r2SCAN+SOC gives monoclinic AsLa6P3Se2 [No. 5] a cell volume per atom of 28.4 Å^3/atom. r²SCAN predicts that tetragonal NbMoN (niobium molybdenum nitride) [No. 129] (-1% biaxial strain in the (001) plane) has a cell volume per atom of 12.2 Å^3/atom. r²SCAN gives hexagonal Br2IIn [No. 194] a cell volume per atom of 47.8 Å^3/atom. PET-OMAD-S (machine-learned potential) gives delafossite CoO2Pd [No. 166] a cell volume per atom of 10.1 Å^3/atom. vdW-DF-cx gives orthorhombic Mg3Pt2Cu intermetallic [No. 65] a cell volume per atom of 15.7 Å^3/atom. r2SCAN-L gives orthorhombic CaAg3Ga2 intermetallic [No. 65] (+2% biaxial strain in the (001) plane) a cell volume per atom of 20.3 Å^3/atom. PET-OMat-S (machine-learned potential) predicts that orthorhombic HfNbN2 (hafnium niobium nitride) [No. 59] has a cell volume per atom of 11.4 Å^3/atom. DFT-LDA gives γ-CMo (+1% biaxial strain in the (0001) plane) a cell volume per atom of 10.2 Å^3/atom. DFT-LDA predicts that orthorhombic Cl2SSeY2 [No. 25] has a cell volume per atom of 25.5 Å^3/atom. r2SCAN+D3(BJ) gives trigonal Cd2H2O3 [No. 164] a cell volume per atom of 10.9 Å^3/atom. In the lab, GaRu (Pm-3m) shows a volume of 13.64 Å³/atom (diffraction). r2SCAN-L predicts that B2 GaRu has a cell volume per atom of 13.7 Å^3/atom. GGA-PBEsol predicts that orthorhombic CaYSn2 intermetallic [No. 38] has a cell volume per atom of 27.7 Å^3/atom. In the lab, unstrained B2Cr (P6/mmm) shows a volume of 7.82 Å³/atom (diffraction). r²SCAN predicts that AlB2-type B2Cr (+2.25% biaxial strain in the (11-20) plane) has a cell volume per atom of 8.1 Å^3/atom. PET-MAD-S 1.6 (machine-learned potential) predicts that cubic MgYCuGa intermetallic [No. 216] has a cell volume per atom of 19.2 Å^3/atom. DFT-LDA predicts that monoclinic ordered In0.5Ga0.5As0.25Sb0.75 [No. 6] has a cell volume per atom of 29.1 Å^3/atom. PET-MAD-S 1.6 (machine-learned potential) gives hexagonal Sc3PtZn3Si2 (scandium platinum zinc silicide) [No. 189] a cell volume per atom of 16.8 Å^3/atom. r2SCAN+D3(BJ) predicts that tetragonal ordered Hf0.25Ti0.75N [No. 139] has a cell volume per atom of 10.0 Å^3/atom. PET-OMAD-S (machine-learned potential) gives trigonal CSi2Sn5 [No. 156] a cell volume per atom of 25.6 Å^3/atom. HSE predicts that Hf2AlB6 [P6/mmm] has a cell volume per atom of 9.4 Å^3/atom. PET-MAD-S 1.6 (machine-learned potential) gives monoclinic Ba2LaTaO6 (barium lanthanum tantalum oxide) [No. 12] (at 10 GPa) a cell volume per atom of 15.1 Å^3/atom. DFT-LDA predicts that orthorhombic ZnPt2In intermetallic [No. 63] has a cell volume per atom of 15.4 Å^3/atom. r2SCAN+rVV10 predicts that monoclinic Ta2VCo2Mo intermetallic [No. 12] has a cell volume per atom of 14.0 Å^3/atom. r²SCAN predicts that trigonal SrOs2O6 (strontium osmium oxide) [No. 162] (+1.5% biaxial strain in the (0001) plane) has a cell volume per atom of 14.0 Å^3/atom. In the lab, BaZrO3 (Pm-3m) shows a volume of 14.73 Å³/atom (diffraction). r2SCAN+D3(BJ)-ATM predicts that BaZrO3 [R-3] has a cell volume per atom of 16.3 Å^3/atom. PET-OMAD-S (machine-learned potential) predicts that Rb3AuSeS [R3c] has a cell volume per atom of 36.4 Å^3/atom. r2SCAN+D3(BJ)-ATM gives tetragonal Cu2O2ScSe2Y [No. 99] a cell volume per atom of 15.4 Å^3/atom. GGA-PBEsol predicts that In2Al3P5 [R-3m] has a cell volume per atom of 17.7 Å^3/atom. In the lab, AgLa (Pm-3m) shows a volume of 26.58 Å³/atom (diffraction). WC predicts that CsCl-type AgLa has a cell volume per atom of 26.4 Å^3/atom. r2SCAN+rVV10 predicts that monoclinic Ba2Cu2Cd2S5 (barium copper cadmium sulfide) [No. 12] (-1% uniaxial strain along [001]) has a cell volume per atom of 22.5 Å^3/atom. SOGGA gives tetragonal AlBGa2N4 [No. 111] (+0.75% biaxial strain in the (001) plane) a cell volume per atom of 9.6 Å^3/atom. rSCAN gives TaP [R3m] a cell volume per atom of 15.9 Å^3/atom. Experiment gives HfO2 (P21/c) a volume of 11.53 Å³/atom (diffraction). optB88-vdW gives cubic HfO2 (hafnium oxide) [No. 205] a cell volume per atom of 11.4 Å^3/atom.